Calculated properties

monoclinic MgZnAs2O7 in C2; PBE+D3 (remark: doubtful: the cell isn't fully relaxed); volume per atom 12 A^3/atom
orthorhombic ordered Sn0.5Ge0.5N in Ima2, -1.5% isotropic strain within the (010) plane; PET-OMat-S (machine-learned potential); volume per atom 14 A^3/atom
trigonal ScIn2N3 in P3m1; DFT-PBEsol; volume per atom 15 A^3/atom
Cu2GaAlO4 in P-3m1; rSCAN; volume per atom 10 A^3/atom
tetragonal ScInSe3 in I-4m2; DFT-PBEsol; volume per atom 26 A^3/atom
TlCl in Pm-3m; DFT-PBEsol; volume per atom 27 A^3/atom; vs measured: volume 29.68 Å³/atom (diffraction)
orthorhombic BaSrTi2O6 in Amm2; DFT-PBE; volume per atom 13 A^3/atom
zinc-blende GaP in F-43m; DFT-PBEsol; volume per atom 20 A^3/atom; vs measured: volume 20.24 Å³/atom (diffraction)
tetragonal ZrNbN2 in P4/mmm, [110] axis strained uniaxially by -2%; DFT-r2SCAN; volume per atom 11 A^3/atom
rhombohedral AgCu7O4 in R-3m, [1-100] axis strained uniaxially by -1.5%; PET-OMat-S+D3(BJ) (machine-learned potential); volume per atom 13 A^3/atom
δ-Ni2Al3 in P-3m1; SCAN; volume per atom 13 A^3/atom
HfZrTi2O8 in P-4m2, -0.8% biaxial strain in the (110) plane; DFT-PBEsol; volume per atom 13 A^3/atom
monoclinic GeSi2O6 in C2; SevenNet-l3i5 (machine-learned potential); volume per atom 14 A^3/atom
monoclinic AuFeO2 in C2/m; DFT-PBEsol; volume per atom 12 A^3/atom
rhombohedral CdSn3S4 in R-3m, [0001] axis strained uniaxially by -3%; PET-MAD-S 1.6 (machine-learned potential); volume per atom 23 A^3/atom
B2PN in P-4m2; GFN1-xTB (tight binding); volume per atom 9 A^3/atom
monoclinic Zr6C5N in C2/m; DFT-r2SCAN; volume per atom 13 A^3/atom
tetragonal ordered Zn0.5Hg0.5I2 in P-4m2; PBE+D3(BJ); volume per atom 38 A^3/atom
tetragonal HfNbC2 in P4/mmm; RPBE; volume per atom 12 A^3/atom
Sr2GaTaO6 in I4/m, -1% uniaxial strain along [001]; DFT-PBE; volume per atom 13 A^3/atom; vs measured: unstrained Sr2GaTaO6 (I4/m): volume 12.27 Å³/atom (298 K, diffraction)
hexagonal Hf2ZrNbN4 in P-6m2; DFT-PBEsol; volume per atom 11 A^3/atom
hexagonal ordered CuS0.5Se0.5 in P-6m2; DFT-PBE; volume per atom 19 A^3/atom
rhombohedral ordered Ga0.25Al0.75N in R-3m, +1.5% isotropic strain within the (11-20) plane; DFT-PBE; volume per atom 9 A^3/atom
orthorhombic Zr3CN2 in Immm; DFT-PBE; volume per atom 13 A^3/atom
monoclinic BiSbCl in Cm; DFT (LDA); volume per atom 30 A^3/atom
RbFeMo2O8 in P-3m1, +3% uniaxial strain along [1-100]; DFT (LDA); volume per atom 16 A^3/atom
Au2Cu in P-3m1, +1.5% biaxial strain in the (0001) plane; AM05; volume per atom 16 A^3/atom
rhombohedral Ba2LaRuO6 in R-3; DFT-r2SCAN; volume per atom 16 A^3/atom; vs measured: Ba2LaRuO6 (P-1): volume 15.59 Å³/atom (diffraction)
zincblende BN, +1.5% isotropic strain within the (111) plane; DFT-PBE; volume per atom 6 A^3/atom; vs measured: unstrained BN (F-43m): volume 5.91 Å³/atom (diffraction)
hexagonal CaBPF10 in P-62m; DFT-PBE; volume per atom 13 A^3/atom
orthorhombic FeCoPtNi in Pmm2, [010] axis strained uniaxially by -1.6%; PET-OMat-S (machine-learned potential); volume per atom 12 A^3/atom
monoclinic Na6PbWO8 in P2; PET-OMat-S (machine-learned potential); volume per atom 13 A^3/atom